DFT results

| Formula | Symmetry | System | Method | Remark | Result | expt. |
|---|---|---|---|---|---|---|
| TaW2 | Fmmm | +1.5% uniaxial strain along [010] | r2SCAN meta-GGA | - | electronic density of states near the Fermi level (within about 0.2 eV) 0.446 states/eV per atom; avg. Fermi velocity vF 7.512 10⁵ m/s | - |
| wurtzite indium antimonide | - | +1% biaxial strain in the (11-20) plane | DFT (PBE) | - | strain energy per atom 1.561 meV/atom; mean in-plane normal stress in the tension-positive convention 0.700 GPa | - |
| Hf3Ti2N5 | C2/m | +0.75% biaxial strain in the (100) plane | DFT (PBE) | - | volume 11.1 A^3/atom | - |
| VW | Cmmm | -1% biaxial strain in the (001) plane | DFT (PBEsol) | - | volume 14.3 A^3/atom | - |
| LaLuTa2O8 | C2 | - | MACE-MPA-0 (machine-learned potential) | without LO-TO splitting | top zone-centre optical mode 785 cm^-1 | - |
| B31 nickel monosilicide | - | at 15 GPa | PET-OMAD-S (machine-learned potential) | - | lowest Γ-point phonon frequency excluding acoustic modes (imaginary reported as negative) 175.4 cm^-1 | - |
| ordered Sn0.5Si0.5O2 | C2 | +0.75% uniaxial strain along [010] | MACE-MPA-0 (machine-learned potential) | - | strain energy per atom 0.123 meV/atom; uniaxial stress (+ tensile, − compressive) 0.285 GPa | - |
| alpha-AgSbS2 | C2/c | -0.75% uniaxial strain along [001] | r2SCAN meta-GGA | - | cell length a 12.81 angstrom; b 4.632 angstrom; c-axis lattice parameter 13.16 angstrom; crystallographic density Dx 5.053 g/cm³; mean nearest-neighbour distance 2.455 angstrom; minimum distance from Ag to its nearest neighbors 2.389 angstrom | AgSbS2 (C2/c): a = 12.859, c = 13.227 Å (295 K, powder XRD, on the paper's own axes); unstrained AgSbS2 (miargyrite, C2/c): density 5.25 g/cm³ (specific gravity of mineral) |
| BaSn2PAs | P4mm | on the lattice of BaZn2PAs | r2SCAN meta-GGA | - | mean nearest-neighbour distance 2.802 angstrom; mean distance between the tin site and the 8 closest atoms 3.029 angstrom | - |
| LaScTa2Se8 | Cm | - | r2SCAN meta-GGA | - | volume 28.1 A^3/atom | - |
| V3PdCu3Mg | P4mm | -2.4% biaxial strain in the (001) plane | DFT (PBEsol) | - | ε⊥ (normal to the (001) plane) 3.044 % | - |
| YCu | Pm-3m | - | DFT-LDA | - | theoretical band gap Eg 0.00 eV | band gap 0 eV (B2 (CsCl type), a metal, no gap) |
| Rh4PbAs | R-3m | - | DFT (PBEsol) | - | crystallographic density Dx 11.21 g/cm³; mean nearest-neighbour distance 2.459 angstrom; cell length a 4.105 angstrom; c-axis lattice parameter 21.11 angstrom; mean distance between the lead site and the 8 closest atoms 2.661 angstrom | - |
| lead hafnate | Cm | - | DFT (PBE) | doubtful | electron effective mass m* 1.45 m₀ | - |
| Hf2Pb3C3Sn2 | R3m | at 2 GPa | DFT-LDA | - | ΔV/V -1.977 % | - |
| 4H-silicon carbide | - | - | HSE06@PBE | - | theoretical Eg^dir 4.434 eV | SiC (3C, F-43m): smallest direct gap 6.0 eV (298 K) |
| CaTaO3 | Pm-3m | - | MACE-MPA-0 (machine-learned potential) | - | arithmetic mean of the Voigt and Reuss shear moduli 56.75 GPa; Young's modulus E in the Hill approximation 155.1 GPa; C11 380.8 GPa; C12 100.0 GPa; C44 27.66 GPa; Poisson's ratio from the Hill-averaged bulk and shear moduli 0.366 | - |
| α-tin | - | -1.6% uniaxial strain along [001] | GFN1-xTB (tight binding) | - | volume 34.3 A^3/atom | unstrained Sn (Fd-3m): volume 34.19 Å³/atom (diffraction) |
| Ba3La2Bi3 | P-4m2 | - | DFT (PBE) | - | ΔHf -0.59 eV per atom | - |
| Zr3MoN4 | Cmmm | +0.75% uniaxial strain along [010] | DFT-LDA | - | electronic density of states near the Fermi level (within about 0.2 eV) 0.312 states/eV per atom | - |
| Pb4SnS3Te2 | I4mm | - | SevenNet-l3i5 (machine-learned potential) | - | volume 30.3 A^3/atom | - |
| Sc2InGaO6 | P-3m1 | +1.6% biaxial strain in the (0001) plane | PBE0 | - | theoretical Eg^dir 4.247 eV | - |
| β-Ge3N4 | P63/m | - | DFT (PBEsol) | without LO-TO splitting | top zone-centre optical mode 890 cm^-1 | Ge3N4 (Fd-3m): highest zone-centre phonon 856 cm⁻¹ (powder, Raman spectroscopy) |
| Ga3AlAs3P | Amm2 | - | r2SCAN+D4 | - | volume 21.9 A^3/atom | - |